Computed values

Task: estimate the r2SCAN+rVV10 result for Li2CdGeS4 (Pmn21).
Answer: cell volume per atom 21.0 Å³ per atom
Measurements on it find a volume of 21.10 Å³/atom (296 K, diffraction).

Q: What does r2SCAN give for ThOs2SiC (Cmcm)?
A: The cell volume per atom is 15.9 Å³ per atom.

Q: What does r2SCAN+rVV10 give for CaMg5Bi4 (P-3m1)?
A: The cell volume per atom is 28.6 Å³ per atom.

Task: estimate the r2SCAN+rVV10 result for Sc4Ga4O11 (P1).
Answer: cell volume per atom 10.4 Å³ per atom